Simulation summary

Within r2SCAN+rVV10, BiCuO₂ (Immm) is found to have a mean atomic volume of 16.2 Å3/atom.

Within SCAN0, ReSTe (F-43m) is found to have a calculated smallest direct gap of 1.849 eV.

Within SG4, PbTe₂ (Pa-3) (remark: doubtful: the gap is so narrow that the bands may be crossed or inverted) is found to have a calculated smallest direct gap of 0.363 eV.

cubic mercury telluride (F-43m) (under biaxial strain of -3% in the (110) plane, other dimensions fixed) was studied in B1WC (remark: doubtful: the k-mesh, or the interpolation on it, may be too coarse), where its calculated band gap Eg equals 0.35 eV. Experimentally, unstrained HgTe (F-43m) has a band gap of 0 eV (a semimetal, at an unstated temperature).